trimanganese silicide (space group #223) by PET-OMat-S (machine-learned potential) (remark: without LO-TO splitting) -> highest-frequency Γ mode without LO–TO splitting 389 1/cm
Mo3S2SeTe3 (space group Cm) by r²SCAN+D3(BJ) (remark: without LO-TO splitting) -> highest-frequency Γ mode without LO–TO splitting 406 1/cm
ilmenite-type ZnSnO3 (space group R-3) by GGA-PBEsol (remark: without LO-TO splitting) -> highest-frequency Γ mode without LO–TO splitting 607 1/cm
Nb2BAs (space group P63/mmc) by PET-OMAD-S (machine-learned potential) (remark: without LO-TO splitting) -> highest-frequency Γ mode without LO–TO splitting 613 1/cm
YMn2Ga2C (space group #123), -3% uniaxial strain along [100] by HSE06 hybrid DFT (remark: without LO-TO splitting) -> highest-frequency Γ mode without LO–TO splitting 617 1/cm
BaSr2ZnSi2O8 (space group #164), -1.5% biaxial strain in the (11-20) plane by GGA-PBEsol (remark: without LO-TO splitting) -> highest-frequency Γ mode without LO–TO splitting 1013 1/cm
Cd2HgZn3S6 (space group P3m1) by Stillinger-Weber (force field) (remark: without LO-TO splitting) -> highest-frequency Γ mode without LO–TO splitting 450 1/cm
MgAs2O6 (space group P-31m) by rev-vdW-DF2 (remark: without LO-TO splitting) -> highest-frequency Γ mode without LO–TO splitting 712 1/cm
AgSnGaF6 (space group P312) by GGA-PBEsol (remark: without LO-TO splitting) -> highest-frequency Γ mode without LO–TO splitting 489 1/cm
NaLi3B2F10 (space group C2/m) by PET-OMat-S (machine-learned potential) (remark: without LO-TO splitting) -> highest-frequency Γ mode without LO–TO splitting 1051 1/cm
Ir2Ni4In2BC (space group I4/mmm) by r2SCAN meta-GGA (remark: without LO-TO splitting) -> highest-frequency Γ mode without LO–TO splitting 853 1/cm
CaGa3 (space group #221) by DFT-LDA (remark: without LO-TO splitting) -> highest-frequency Γ mode without LO–TO splitting 243 1/cm
FePtAl2 (space group #123) by EAM (force field) (remark: without LO-TO splitting) -> highest-frequency Γ mode without LO–TO splitting 307 1/cm
Ca3Sb2S4Te2 (space group #166), +0.75% biaxial strain in the (0001) plane by HSE06+D3(BJ) (remark: without LO-TO splitting) -> highest-frequency Γ mode without LO–TO splitting 327 1/cm
V6Mo3ZnSn2 (space group Immm) by MACE-MPA-0 (machine-learned potential) (remark: without LO-TO splitting) -> highest-frequency Γ mode without LO–TO splitting 262 1/cm
nickel monogermanide (space group #59) by r2SCAN meta-GGA (remark: without LO-TO splitting) -> highest-frequency Γ mode without LO–TO splitting 289 1/cm
InAl5As3P3 (space group P3m1) by r2SCAN meta-GGA (remark: without LO-TO splitting) -> highest-frequency Γ mode without LO–TO splitting 463 1/cm
Ba3SrO4 (space group #221) by GGA-PBEsol (remark: without LO-TO splitting) -> highest-frequency Γ mode without LO–TO splitting 218 1/cm
C2HgN2 (space group I-42d), at 0.5 GPa by r²SCAN+D3(BJ) (remark: without LO-TO splitting) -> highest-frequency Γ mode without LO–TO splitting 2269 1/cm [measured: C2HgN2 (I-42d) at ambient pressure: highest zone-centre phonon 2194 cm⁻¹ (infrared spectroscopy)]
WMo2Al (space group #131) by PET-OMAD-S (machine-learned potential) (remark: without LO-TO splitting) -> highest-frequency Γ mode without LO–TO splitting 350 1/cm
Cu2TlGaS4 (space group I-4) by r2SCAN meta-GGA (remark: without LO-TO splitting) -> highest-frequency Γ mode without LO–TO splitting 323 1/cm
In3AuSb4 (space group I-42m), on the lattice of In3GaSb4 by MACE-MPA-0 (machine-learned potential) (remark: without LO-TO splitting) -> highest-frequency Γ mode without LO–TO splitting 155 1/cm
GaCl2I (space group C2/m) by HSE06+D3 (remark: without LO-TO splitting) -> highest-frequency Γ mode without LO–TO splitting 417 1/cm
Cd2ZrN2 (space group #164) by SG4 (remark: without LO-TO splitting) -> highest-frequency Γ mode without LO–TO splitting 569 1/cm
full-Heusler CrFe2Ga by GGA-PBEsol (remark: without LO-TO splitting) -> highest-frequency Γ mode without LO–TO splitting 291 1/cm
BaInPdCd (space group #160) by r2SCAN meta-GGA (remark: without LO-TO splitting) -> highest-frequency Γ mode without LO–TO splitting 150 1/cm
strontium hexafluorozirconate (space group #225) by HSE06 hybrid DFT (remark: without LO-TO splitting) -> highest-frequency Γ mode without LO–TO splitting 618 1/cm
3R-tantalum(IV) sulfide (space group #160) by rev-vdW-DF2 (remark: without LO-TO splitting) -> highest-frequency Γ mode without LO–TO splitting 401 1/cm [measured: TaS2 (2H, P63/mmc): highest zone-centre phonon 400 cm⁻¹ (Raman spectroscopy)]
ScAgCd2 (space group #225) by HSE06 hybrid DFT (remark: without LO-TO splitting) -> highest-frequency Γ mode without LO–TO splitting 208 1/cm
SrYZn (space group #129) by MACE-MPA-0 (machine-learned potential) (remark: without LO-TO splitting) -> highest-frequency Γ mode without LO–TO splitting 129 1/cm
NbMoPd (space group #129) by GGA-PBEsol (remark: without LO-TO splitting) -> highest-frequency Γ mode without LO–TO splitting 264 1/cm
ZnAlNO (space group Pmc21) by GGA-PBEsol (remark: without LO-TO splitting) -> highest-frequency Γ mode without LO–TO splitting 765 1/cm